Computed values

## LaSb3Te6 in P21/m
r²SCAN+rVV10 results
formation energy: -0.55 eV atom⁻¹

## Ga₄SnO₇ in Pmn2₁
DFT-r2SCAN results
high-frequency dielectric constant ε_∞ (r2SCAN): 3.54

## CaNbO₄ in P1̄
DFT-r2SCAN results
formation energy: -2.88 eV atom⁻¹

## SrMnN₂ in Pbca, double counting: following, bands: pbesol, kelvin: 600
PBEsol+DMFT at 600 K results
smaller of the magnetic-ion shares of the valence and conduction band edge states in DMFT, taken as 0 when no gap exists or a wide band sets it: 0.00 %
mean persistent Mn moment (DMFT): 2.18 Bohr magnetons

## ZrTi₂C₂ in R3̄m
PBEsol+DMFT at 600 K with a fixed double counting results
smaller of the magnetic-ion shares of the valence and conduction band edge states in DMFT, taken as 0 when no gap exists or a wide band sets it: 0.00 %

## Tl₂LaBr₅ in Pnma, (101) slab
DFT-r2SCAN results
E_surf: 0.15 J/m²

## PdSi2 in Fm-3m
DFT-r2SCAN results
magnetic moment per atom: 0.00 μ_B/atom

## KAuTl4 in Pmma
DFT-r2SCAN results
formation energy: -0.15 eV atom⁻¹

## Gd₃Ni₇B₂ in P6₃/mmc
r²SCAN+DMFT at 600 K with a fixed double counting, paramagnetic results
E_g (DMFT, paramagnetic): 0.0 eV
ratio of the DMFT effective mass to the band mass: 1.18
DMFT electronic specific heat coefficient per formula unit: 13.5 mJ/(mol K²)
maximum DMFT instantaneous local moment √⟨m_z²⟩: 1.02 Bohr magnetons
maximum persistent local magnetic moment along one axis in the paramagnetic state (DMFT): 0.05 Bohr magnetons

## H5As3O10 in P-1
r²SCAN+rVV10 results
average volume per atom: 9.9 Å³/atom
experiment: volume 10.29 Å³/atom (diffraction)

## GdFe2 in Fd-3m
DFT-PBEsol results
maximum local magnetic moment: 7.20 Bohr magnetons
μ_0M: 1.06 T
absolute spin polarisation at the Fermi level: 5 %
min(E_non-FM) − E_FM: -86 meV per magnetic atom
experiment: saturation magnetisation 0.51 T (MgCu2 type, 298 K)

## MnFePd6 in P4/mmm, (113) surface
DFT-r2SCAN results
workfunction: 4.67 eV